DFT results

Formula & Symmetry & Case & observed & Theory & Remark & Result \\
\hline
LaThNi2Cu2 & #44 & (011) surface plane & - & RPBE & - & dissociative adsorption barrier of gas-phase NH3 (RPBE) 0.27 eV; dissociation barrier of adsorbed NH3 (RPBE) 0.81 eV; transition-state energy ETS for dissociative adsorption of NH3 with the RPBE functional 0.27 eV; non-dissociative NH3 adsorption energy with the RPBE functional -0.54 eV; E_ads(dissociated NH3, adjacent fragments, RPBE) -1.15 eV \\
CaPb(OH)4 & #10 & - & - & r²SCAN+rVV10 & - & calculated Eg^dir 3.26 eV \\
rock-salt ScSe & #225 & - & - & r²SCAN+rVV10 & - & magnetic moment per atom 0.00 μB per atom \\
RbBa3(N3)Te3 & #10 & - & - & DFT-r2SCAN & - & atomic volume 34.3 Å³/atom \\
K3Al2As3 & #216 & - & K3Al2As3 (P21/m): volume = 27.73 Å³/atom (293 K, diffraction) & r²SCAN+rVV10 & - & atomic volume 38.7 Å³/atom \\
NaNbO(SeO3)2 & #36 & - & - & r²SCAN+rVV10 & - & density 4.25 g/cc; decomposition energy (negative if stable) -17 meV/atom; atomization energy per atom 4.75 eV/atom \\
AcAlO3 & #221 & (211) surface plane, against: InP & - & DFT-r2SCAN & - & ionisation potential (IP) with the slab's exchange-correlation functional 6.36 eV; electron affinity (EA) from the exchange-correlation functional used for the slab 1.63 eV \\
CsBS2 & P-6m2 & - & - & DFT-r2SCAN & - & density 2.55 g/cc; decomposition energy (negative if stable) 52 meV/atom; atomization energy per atom 4.18 eV/atom \\
rock-salt ZnO & Fm-3m & - & ZnO (P63mc): band gap = 3.3 eV (298 K) & DFT-HSE06 & - & calculated Eg^dir 3.94 eV \\
NaTl2CoCl6 & #225 & (111) surface plane & - & r²SCAN+rVV10 & - & ionization potential (semilocal DFT) 5.87 eV; EA (semi-local DFT) 4.33 eV \\
Zn3V2O8 & #44 & - & - & DFT-r2SCAN & - & magnetic moment per atom 0.00 μB per atom \\
ordered Mg0.5Hg0.5O & #194 & - & - & DFT-HSE06 & - & calculated band gap Eg 3.14 eV \\
NbSiS & Immm & - & - & DFT-PBE & - & E_form -0.66 eV/atom \\
MgSO4 & Pnma & - & - & DFT-r2SCAN & - & electronic contribution to the dielectric constant from r2SCAN 2.47 \\
threefold vacancy beside Ti in HfO2 at Δμ(O) = −4.5 eV & - & - & - & r²SCAN (Freysoldt) & - & thermal trap depth of the first electron 1.84 eV \\
Cs5Mo4O13(OH)3 & #1 & - & - & DFT-r2SCAN & - & atomic volume 21.2 Å³/atom \\
LaCoSi2 & #63 & (110) surface plane & - & DFT-r2SCAN & - & surface energy 1.35 J m⁻² \\
LiRe2Al2 & #139 & - & - & r²SCAN+rVV10 & - & magnetic moment per atom 0.00 μB per atom \\
Ag2HgO2 & P43212 & - & - & DFT-HSE06 & - & calculated Eg^dir 1.39 eV \\
ordered Rb0.5Li0.5ScO2 & #166 & - & - & DFT-r2SCAN & - & calculated band gap Eg 3.99 eV \\
BaNi4In & #216 & - & - & DFT-r2SCAN & - & density 8.40 g/cc; atomization energy per atom 3.72 eV/atom; DOS at the Fermi level 0.474 per eV per atom \\
HfS2 & #186 & - & - & r²SCAN+D4 & - & E_form -1.81 eV/atom \\
CsSb4O6Cl & #191 & - & - & HSE06+D3 & - & calculated Eg^dir 4.00 eV; density 4.63 g/cc; decomposition energy (negative if stable) 81 meV/atom \\
CsAu3Ga2Sb2 & #115 & - & - & r²SCAN+rVV10 & - & density 8.67 g/cc; atomization energy per atom 3.18 eV/atom; DOS at the Fermi level 0.343 per eV per atom \\
Ga2TeS2 & #109 & (110) surface plane & - & HSE06, with the vacuum from r²SCAN+rVV10 & - & HSE06 E_vac − E_VBM at the most stable surface 6.03 eV; electron affinity χ calculated with HSE06 3.07 eV \\
TlZnF3 & #221 & - & - & DFT-r2SCAN & - & E_form -2.35 eV/atom \\
Ti3IrGa5H & P-6 & no spin & - & DFT-r2SCAN & - & E_form -0.44 eV/atom \\
RbIn3Br4 & #59 & - & - & r²SCAN+rVV10 & - & density 4.68 g/cc; atomization energy per atom 2.87 eV/atom \\
NbP & #109 & (110) surface plane & - & DFT-r2SCAN & - & surface energy 2.30 J m⁻² \\
Pt2Mo-type MoNi2 & - & - & - & DFT-r2SCAN & - & density 9.83 g/cc; decomposition energy (negative if stable) 6 meV/atom; atomization energy per atom 5.02 eV/atom; DOS at the Fermi level 0.69 per eV per atom \\
YNiIn & #189 & (11-21) surface plane & - & RPBE & on the YNi side of (11−21), nearest to Ni & E_ads(dissociated N2, adjacent fragments, RPBE) -0.36 eV \\
Al-doped 4H-SiC (10^20.15 cm⁻³) grown at 2175 °C with an anion share of 1 & - & - & - & HSE06 defect energies in mass action & in holes, at the solubility limit & log10 of the maximum achievable doping in cm⁻³ 19.33 \\